| Formula | Symmetry | Method | Result | measured |
|---|---|---|---|---|
| Al1 Cu1 Hf1 | #187 | r2SCAN | Cu–Al nearest-neighbor distance 2.45 angstrom; Hf–Cu nearest-neighbor distance 2.89 angstrom; Hf–Al nearest-neighbor distance 2.90 angstrom | - |
| C1 Er5 Ge3 | #193 | r2SCAN | centre of gravity of the occupied C 2p states with respect to the Fermi energy -1.80 eV | - |
| Cs2K2CdAs2 | R-3m | r2SCAN+rVV10 shifted to the HSE06 gap | theoretical absorption onset relative to the band gap 0.85 eV; energy at which direct absorption first reaches 10 per micrometre 2.34 eV; α at 589 nm (direct transitions only) 2.4 per μm; photovoltaic efficiency limit of a 0.5 μm film from direct optical transitions 13.2 % | - |
| Ir1 Mg1 Si2 | #63 | r2SCAN | Fermi-level DOS projected onto Ir 5d orbitals (per eV per Ir atom) 0.25; Fermi-level DOS projected onto Si 3p orbitals (per eV per Si atom) 0.26 | - |
| In1 Rb3 S6 Y2 | #12 | r2SCAN+rVV10 | avg. Bader charge (Rb) 0.80 e; avg. Bader charge (Y) 2.05 e; avg. Bader charge (In) 1.46 e; avg. Bader charge (S) -1.32 e | - |
| Au3 In1 Sc2 | #164 | r2SCAN | lightness in the CIE L*a*b* color space 75; CIE a* 4; b* coordinate in CIELAB colour space 3; C* (CIELAB color) 5 | - |
| Co5Zn | C2/m | r2SCAN | ρλ figure of merit along the worst transport axis 11.8 ×10⁻¹⁶ Ω m²; transport spin polarization Pt 72 % | - |
| C2 Hf1 Ta1 | #166 | r2SCAN | shear modulus of elasticity 220 GPa; modulus of elasticity in tension 528 GPa; Poisson's ratio ν 0.20; mass density 13.6 g/cm3; incompressibility K 294 GPa; universal anisotropic index 0.09 | C2 Hf1 Ta1 (alloy, Fm-3m): Young's modulus = 523.8 GPa; Ta0.5Hf0.5C (alloy, rock salt, Fm-3m): density = 13.6 g/cm³ (X-ray diffraction) |